Computed values

rVV10 predicts that a neutral Cl vacancy (next to 2 Mg and 1 V) in MgV2Cl6 (C2/m) (27-atom cell, from the pure elements) (remark: not the ground state) has an E_f of 4.43 eV.
HSE06+D3(BJ) predicts that a two-dimensional (2D) nanosheet of Mo2WNb2S10 (No. 8) (1 layer thick) has a vacuum work function of 6.13 eV.
GGA-PBEsol gives Ga4InCd3Zn4 (No. 107) a formation energy from the elements of 0.06 eV/atom.
r²SCAN predicts that Au3Pd9La6Si2Sb10 (No. 1) (intermediate defect pair) has a D(E) averaged from about 0.4 eV below to about 0.4 eV above EF of 0.345 states/eV per atom.
PET-MAD-S 1.6 (machine-learned potential) gives the (100) surface of TiB (Cmcm) (6.5 Å film) a surface energy γ of 3.68 J m-2.
r²SCAN+SOC predicts that a neutral tin monovacancy (V(Sn)) (site 3 of 3) in ordered SnS0.75Se0.25Te (No. 8) (48-atom host supercell) has a D(E) averaged from about 0.4 eV below to about 0.4 eV above EF of 0.249 states/eV per atom.
GGA-PBEsol gives ordered LaRuIrAs0.5P1.5 (No. 5) a formation energy from the elements of -0.98 eV/atom.
r²SCAN-L predicts that Mo2WNb (No. 123) has a D(E) averaged from about 0.4 eV below to about 0.4 eV above EF of 0.506 states/eV per atom.
DD-RSH-CAM gives a niobium-for-germanium substitution (Nb(Ge)) in CaIrO3-type MgGeO3 (1 out of 6) a computed gap between the highest occupied and lowest unoccupied levels of 3.346 eV, a total magnetic moment per cell of 1 Bohr magnetons and a maximum spin magnetic moment on a single atom of 0.542 Bohr magnetons.
GGA-PBEsol gives SnHg3S4 (I-42m) a formation energy from the elements of -0.19 eV/atom.
HSE predicts that a neutral palladium-on-indium antisite (Pd(In)) in In3Au3Pd2 (No. 157) (24-atom host supercell) has a D(E) averaged from about 0.4 eV below to about 0.4 eV above EF of 0.262 states/eV per atom.
PBEsol+DMFT predicts that Ga5Ir6Fe (No. 12) has a maximum PM-phase persistent d-shell moment of 2.824 Bohr magnetons and a maximum instantaneous local moment of a d shell of 2.958 Bohr magnetons.
HSE gives the (100) FeCuCa2O3Se surface (No. 129) (t_film = 3.8 Å) (remark: doubtful: it includes the strain energy of another functional's geometry) a surface energy γ of 0.69 J m-2.
LDA gives the (010) surface of KCNSe (P21/c) (11.2 Å film) (remark: doubtful: it includes the strain energy of another functional's geometry) a surface energy γ of 0.16 J m-2.
GGA-PBEsol gives Sn2Ir2Ba (No. 70) (remark: without LO-TO splitting) a highest Γ-point phonon frequency of 231 cm-1.
r²SCAN predicts that the (11-20) surface of LiLuTe2 (R-3m) (14.7 Å film) has a surface energy γ of 0.64 J m-2.
MS-PBEl predicts that ordered Sn0.5Ge0.5 (No. 115) has a D(E) averaged from about 0.4 eV below to about 0.4 eV above EF of 0.117 states/eV per atom.
HSE gives a manganese-for-cobalt substitution (Mn(Co)) in Cu2CoRu (No. 123) (1 out of 9) (remark: doubtful: it includes the strain energy of another functional's geometry) a ΔE_sub of -0.11 eV.
r²SCAN-L gives TiNiAl2 (P3m1) a D(E) averaged from about 0.4 eV below to about 0.4 eV above EF of 0.666 states/eV per atom.
HSE gives a neutral Se-on-Te antisite (site 1 of 3) in SnGe3SeTe3 (Pm) (32-atom cell, from the pure elements) (remark: doubtful: it includes the strain energy of another functional's geometry) an E_f of -0.11 eV.
r²SCAN predicts that SnFe3 (No. 194) has a net magnetic moment μ of 1.89 Bohr magnetons per atom. Experiment gives it a saturation moment per atom of 1.7 μB (single crystal, 2 K, SQUID magnetometry).
HSE predicts that the (010) Al5ZnSc6 surface (No. 65) (t_film = 21.2 Å) has a computed band gap of 0.00 eV.
MEAM (force field) predicts that Co7V3 (No. 12) (remark: without LO-TO splitting) has a highest Γ-point phonon frequency of 234 cm-1.
r²SCAN+D3(BJ)-ATM+SOC gives the (010) surface of Lu2S2Te (Immm) (10.4 Å film) (remark: doubtful: it includes the strain energy of another functional's geometry) a surface energy γ of 0.56 J m-2.
PET-MAD-S 1.6 (machine-learned potential) gives ordered K0.5Li0.5Br (No. 63) a formation energy from the elements of -1.96 eV/atom.
RS-DDH gives an yttrium-for-lanthanum substitution (Y(La)) in Cu3La3Sb4 (No. 220) (1 out of 12) a computed widest band gap in the vicinity of the Fermi level of 0.398 eV and a computed gap between the highest occupied and lowest unoccupied levels of 0.398 eV.
GGA-PBEsol gives the (11-20) surface of RbGdO2 (R-3m) (3.5 Å film) a maximum spin magnetic moment on a single atom of 6.770 Bohr magnetons.
HSE predicts that the (100) CoV7 surface (No. 139) (t_film = 6.2 Å) has a vacuum work function of 4.85 eV.
r²SCAN+rVV10 predicts that the (100) AlCu2Ni surface (No. 119) (t_film = 7.2 Å) has a vacuum work function of 4.65 eV.
r²SCAN predicts that a neutral Si-on-Ge antisite (next to 1 Ge, 1 Si and 2 Sn) in Sn5Ge2Si9 (P1) (32-atom cell) has a mean radial shift ⟨Δr⟩ of the defect's first neighbours (negative if inward) of -0.033 Å and a maximum host-atom displacement of 0.039 Å.
mTASK predicts that the (010) Al2GaB2N5 surface (No. 44) (t_film = 14.3 Å) has an ionization energy of 3.54 eV.
r²SCAN+D3(BJ) gives a two-dimensional (2D) nanosheet of Ti3Se2 (No. 139) (2-layer slab) an average nearest-neighbor distance of 2.593 Å, a distance between the outermost atomic planes of 13.44 Å and an average interlayer spacing of 8.149 Å.